Computed values

[PBE] SrSnGe in P-6m2, #187, with the lattice vectors of SrAlGe: density of states within about 0.2 eV of the Fermi level = 0.566 states/eV per atom, mean Fermi velocity = 6.528 10⁵ m/s
[PET-OMat-S (machine-learned potential)] TaVMoC2 in R3m, #160: bulk modulus = 256 GPa
[rigid-ion Morse (force field)] Sn3SiO8 in Immm, #71: bulk modulus = 226 GPa
[LDA] NaCl-type strontium monoselenide, strained +6.75% in shear between [001] and [110]: calculated smallest direct gap = 2.321 eV; vs observed: unstrained SrSe (NaCl type, Fm-3m): smallest direct gap = 4.47 eV (single crystal, 2 K, direct gap at X point)
[r2SCAN] hexagonal tantalum diboride, uniaxially strained by -3.6% along [11-20]: calculated band gap = 0.0 eV; vs observed: unstrained TaB2 (P6/mmm): band gap = 0 eV (metallic, no gap)
[r2SCAN] 2H-elemental silicon: density = 2.318 g/cm³, mean distance to the nearest neighbour = 2.351 Å, lattice constant a = 3.830 Å, lattice constant c = 6.335 Å, shortest distance from Si to another atom = 2.351 Å; vs observed: a = 3.8, c = 6.28 Å (δ-Si, α-La type, decompressed from β-Si); Si (Fd-3m): density = 2.3 g/cm³ (bulk)
[PBEsol] WSiC2 in P63mc, #186: elastic constant C33 = 488.9 GPa, elastic constant C44 = 82.45 GPa, Poisson's ratio (Hill average) = 0.290, longitudinal speed of sound in a polycrystal = 6.766 km/s, transverse speed of sound in a polycrystal = 3.681 km/s, elastic Debye temperature = 540.8 K
[PBE+D3(BJ)] GeSiC2 in P-6m2, #187, strained +2.25% in shear between [11-20] and [0001]: shear modulus (Hill average) = 53.53 GPa, Young's modulus (Hill average) = 133.3 GPa, energy relative to the unstrained cell = 0.202 meV/atom, shear stress = 0.198 GPa, Poisson's ratio (Hill average) = 0.245
[PET-OMAD-S (machine-learned potential)] YAgO2 in P63/mmc, #194: elastic constant C44 = 25.64 GPa, Poisson's ratio (Hill average) = 0.325
[PBEsol] copper tetraiodomercurate in P-42m, #111: formation energy = -0.4 eV per atom
[PBEsol+D3(BJ)] distrontium nitride in R-3m, #166, with the lattice vectors of Ca2N: calculated band gap = 0.0 eV
[LDA] La3PbTe4 in Pm-3m, #221: density of states within about 0.4 eV of the Fermi level = 0.586 states/eV per atom
[PBEsol on HSE06 bands with spin–orbit coupling] ZnO in F-43m, -3% biaxial strain in the (111) plane: electron mobility at 300 K (mean over directions) = 271.6 cm²/(V s), electron mobility at 300 K (in the strained plane, on average) = 250.7 cm²/(V s), electron mobility at 300 K (normal to the strained plane) = 313.5 cm²/(V s); vs observed: unstrained ZnO (adamantine, P63mc): electron mobility = 200 cm²/(V s) (300 K, Hall mobility)
[PBEsol] γ-vanadium dihydride, biaxial ε∥ = -1%, (001) plane: volume = 6 Å³ per atom; vs observed: unstrained VH2 (Fm-3m): volume = 6.49 Å³/atom (diffraction)
[SevenNet-0 (machine-learned potential)] rocksalt calcium monoselenide, biaxial ε∥ = +1.2%, (001) plane: volume = 27 Å³ per atom
[PBEsol] TiSiC2 in P3m1, #156, uniaxially strained by -1% along [1-100]: shear modulus (Hill average) = 77.93 GPa, Young's modulus (Hill average) = 204.9 GPa, energy relative to the unstrained cell = 0.911 meV/atom, uniaxial stress, positive in tension = -2.467 GPa, Poisson's ratio (Hill average) = 0.315, longitudinal speed of sound in a polycrystal = 8.915 km/s
[PBEsol] WVC2 in P-6m2, #187 (remark: without LO-TO splitting): highest zone-center phonon = 757 cm⁻¹
[r2SCAN] hcp rhenium in P63/mmc, #194, biaxial ε∥ = +2.4%, (0001) plane: phonon-limited resistivity at 300 K = 27 μΩ cm; vs observed: unstrained Re (hexagonal, P63/mmc): resistivity = 18.9 μΩ cm (273 K)
[PBE+D3(BJ)] Zn2SSe in P3m1, #156: volume = 21 Å³ per atom
[PBEsol] Al4Sb3As in R3m (remark: without LO-TO splitting): highest zone-center phonon = 353 cm⁻¹
[PBEsol] CdCS3 in R-3c, #167: elastic Debye temperature = 277.9 K
[optB88-vdW] rocksalt strontium monosulfide, uniaxially strained by +2.4% along [111]: hole mass (harmonic mean over directions) = 0.535 m_e, energy relative to the unstrained cell = 3.532 meV/atom, uniaxial stress, positive in tension = 1.737 GPa
[PBEsol] RuIr in P4/mmm, on the lattice of NbIr: lowest optical phonon at the zone centre (negative if imaginary) = 90.30 cm⁻¹
[GLLB-SC] cubic tripotassium bismuthide, at a pressure of 0.5 GPa: electron effective mass = 0.16 electron masses